Simulation summary

compound	space group	system	functional	remark	result	experimental value
tetragonal iron disilicide	-	(101)-oriented surface, 9.5 Å thick layer	HSE06	-	work function φ 4.67 eV	FeSi2 (Cmce): work function = 4.7 eV (film, ultraviolet photoelectron spectroscopy)
V₇Ru₅	No. 65	(010)-oriented surface, 6.3 Å thick layer	r2SCAN	-	DOS within ~0.2 eV of E_F 0.938 states/eV per atom	-
AlBiTaNbO₈	No. 3	-	r2SCAN	-	harmonic mean of the directional hole effective masses 1.014 m₀; median of the energy distribution of optical transitions 7.147 eV	-
InGaS₃	No. 169	-	HSE06	-	calculated largest gap near E_F 3.208 eV; calculated energy gap between occupied and unoccupied states 3.208 eV	band gap = 2.73 eV (imaging spectroscopic ellipsometry)
CsAgC2	P42/mmc	neutral O interstitial, 32-atom cell	LDA	-	calculated largest gap near E_F 2.276 eV; calculated energy gap between occupied and unoccupied states 2.276 eV	-
InGaPAs	No. 17	Se-on-As substitution, sublattice concentration 1/8	r2SCAN	-	lattice parameter a 5.807 Å; lattice constant b 5.820 Å; c-axis lattice parameter 5.787 Å; average of the 4 shortest interatomic distances from the doping site 2.646 Å; relative change in volume per atom 1.142 %	-
Y₂FeIr₄P₃	No. 21	Au-on-Ir substitution (site 2 of 3), sublattice concentration 1/12	PBEsol	-	substitutional energy 1.92 eV	-
AuCu₆Sn₅	No. 187	neutral Cu self-interstitial, pure-element reservoirs, 36-atom supercell	PBEsol	-	E_f -0.81 eV	-
Co₂Zr₃Si₄	No. 12	Hf-on-Zr substitution (13-fold site), sublattice concentration 1/9	PBEsol	-	DOS within ~0.4 eV of E_F 0.600 states/eV per atom	-
fluorite-type AuIn₂	-	Ti-on-In substitution, 6.25% Ti substitution	HSE06	-	DOS within ~0.4 eV of E_F 0.343 states/eV per atom	-
K2PtCl6-type rubidium hafnium chloride	-	Sc-on-Hf substitution, sublattice concentration 1/4	r2SCAN+D3(BJ)-ATM	-	substitutional energy 2.10 eV	-
ScSiTe₃	No. 162	two-dimensional crystal, thickness 1 layer	rev-vdW-DF2	-	ionization potential 5.47 eV	-
LaSO	No. 64	(110)-oriented surface, 8.0 Å thick layer	PBEsol	-	ionization potential 3.65 eV	-
Rb₂As₂SSe₃	No. 1	Sn-on-As substitution (site 1 of 2), sublattice concentration 1/8	r2SCAN	-	total spin magnetic moment of the cell 1 μ_B; max. atomic spin moment m_s 0.165 μ_B	-
Cr₃N₂	-	(0001) surface slab, roughly 7 angstroms thick	PBEsol	-	work function φ 5.70 eV	-
Ti₃NbRu₄	No. 123	-	PBEsol	-	lowest zone-center optical phonon frequency (negative if imaginary) 81.93 cm-1	-
Y2CuAl7	P4mm	neutral Al vacancy (site 2 of 5), 30-atom cell	r2SCAN	-	DOS within ~0.4 eV of E_F 0.293 states/eV per atom	-
MgY2Pd3Al4	P-4m2	neutral Y vacancy, 40-atom cell, from the pure elements	SOGGA11	doubtful: it includes the strain energy of another functional's geometry	E_f 3.31 eV	-
orthorhombic lanthanum titanium trioxide	No. 62	Sc-on-La substitution, sublattice concentration 1/8	PET-OMAD-S (machine-learned potential)	-	substitutional energy -0.79 eV	-
YCuIn	No. 189	-	PET-OMat-S (machine-learned potential)	-	average volume per atom 21.2 Å3/atom	-
KHBr₂	No. 140	-	HISS+SOC	-	calculated min. direct gap 5.840 eV; harmonic mean of the directional hole effective masses 1.060 m₀	-
cobalt(III) chloride	No. 148	two-dimensional crystal, thickness 1 layer	HSE12s	-	ionization potential 8.52 eV	-
Ag₁₁AuSn₄	No. 6	two solute atoms near each other	r2SCAN+D3(BJ)	doubtful	DOS within ~0.4 eV of E_F 0.275 states/eV per atom	-
ordered GaAs₀.₇₅Sb₀.₂₅	No. 121	Pb-on-Ga substitution, sublattice concentration 1/20	HSE06	-	calculated largest gap near E_F 0.611 eV; calculated energy gap between occupied and unoccupied states 0.000 eV	GaAs0.75Sb0.25 (alloy, F-43m): band gap = 1.08 eV (film, 300 K, photoemission)
Mg₅Bi	No. 155	(10-10)-oriented surface, 4.8 Å thick layer	r2SCAN+D3(BJ)-ATM	doubtful: it includes the strain energy of another functional's geometry	γ_surf 0.69 J/m2	-
Ba₂La₂CoTe₂O₁₂	No. 148	neutral O vacancy (next to 1 Te), supercell size: 38 atoms	HISS	-	calculated largest gap near E_F 3.557 eV; calculated energy gap between occupied and unoccupied states 3.557 eV; total spin magnetic moment of the cell 6 μ_B; max. atomic spin moment m_s 2.721 μ_B	-
Pd4Cu3Sn2	C2/m	-	PBEsol	-	DOS within ~0.4 eV of E_F 0.315 states/eV per atom; Voigt–Reuss–Hill shear modulus 47.64 GPa; VRH Young's modulus 130.3 GPa; Poisson's ratio (Voigt–Reuss–Hill average) 0.368; polycrystalline longitudinal sound velocity 4.614 km s⁻¹; transverse wave speed c_T in a polycrystalline solid 2.109 km s⁻¹	-
Ir₃Cu₂	No. 166	(0001)-oriented surface, 10.7 Å thick layer	r2SCAN	-	avg. NN distance r_NN 2.596 Å; film thickness t from the outermost nuclear positions 8.364 Å; separation of the closest pair of atoms 2.592 Å	-
MgHgBeS₃	No. 156	(11-20)-oriented surface, 5.8 Å thick layer	r2SCAN	-	calculated band gap 2.47 eV	-
WTi₃C₄	No. 139	-	r2SCAN+SOC	-	DOS within ~0.2 eV of E_F 0.278 states/eV per atom	-
USbTe	No. 129	neutral Te vacancy, pure-element reservoirs, 24-atom supercell	PBEsol	-	E_f 3.81 eV	-
Ti₂VSi₆	No. 21	-	PBEsol	-	K_0 165 GPa	-